Simulation summary

CoCu [P3m1] by AM05 → electronic density of states near the Fermi level (within about 0.4 eV) 0.695 states/eV per atom, spin polarization near the Fermi level -52.57 %, largest atomic spin magnetic moment 1.715 μ_B
Ba2LaAg6 [P6/mmm] by AM05 → electronic density of states near the Fermi level (within about 0.2 eV) 0.606 states/eV per atom
CaLaCuTe3 [P21/m], (010) surface, 8.6 Å film by HSEsol → calculated Eg^dir 2.034 eV
Ag2PbGeS4 [Ama2], neutral germanium-on-lead antisite defect, 32-site supercell by HSE06 → calculated largest spacing between adjacent energy levels near the Fermi level 2.225 eV, calculated highest occupied to lowest unoccupied eigenvalue gap 2.225 eV [lab value: undoped Ag2PbGeS4 (Ama2): band gap 1.82 eV (absorption onset)]